Compound  Space group  System  Functional  Maximum atom-resolved spin moment [μ_B]  experimental value
Co3VN  P4/mmm  -  HSE06 hybrid DFT  2.160  -
brucite-type H2FeO2  -  two-dimensional structure, 1 ML  LDA+U  3.606  -
CrI2Cl  -  two-dimensional structure  revPBE  3.342  -
GaCrS2Br2  Pmm2  -  HSE06 hybrid DFT  3.076  -
ordered Hf0.5Zr0.5SiO4  Pm  neutral vacant Si site (Va_Si) (site 2 of 2), 24-atom supercell  DFT (PBE)  1.141  -
In2MnO4  I4_1/amd  -  DFT (PBE)  3.991  -
CdCl2-type NiCl2  R-3m  biaxially strained by -4.5% in the (0001) plane  r2SCAN meta-GGA  1.576  unstrained NiCl2 (R-3m): ordered moment 2.11 μB (for Ni)
Al2InAs2P  P3m1  neutral antisite In on the P sublattice (In_P), 54-atom supercell  r2SCANh  0.327  -